Simulation summary

Task: estimate the PET-MAD-S 1.6 (machine-learned potential) result for Si5GeN8 (space group Pm) (+3% uniaxial strain along [100]).
Answer: energy relative to the unstrained cell 8.156 meV/atom and uniaxial stress, positive in tension 8.430 GPa

Task: estimate the LDA result for TlGeI3 (space group R3m, rhombohedral) (on the lattice of CsGeI3).
Answer: computed band gap 0.38 eV

Task: estimate the PBEsol result for CrTaN2 (space group R-3m, rhombohedral).
Answer: density of states within about 0.2 eV of the Fermi level 0.483 states/eV per atom, mean Fermi velocity 5.477 10⁵ m/s, spin polarisation near the Fermi level -8.80 % and largest spin moment on one atom 1.615 μB

Task: estimate the LDA result for rutile HfO2 (space group P4_2/mnm, tetragonal).
Answer: shear modulus (Hill average) 109.2 GPa, Young's modulus (Hill average) 285.2 GPa, elastic constant C11 298.0 GPa, elastic constant C12 219.4 GPa and elastic constant C13 172.0 GPa
As measured, HfO2 (P21/c) has a shear modulus of 109.2 GPa (powder, sonic resonance at room temperature). As measured, HfO2 (monoclinic, P21/c) has a Young's modulus of 240 GPa (298 K).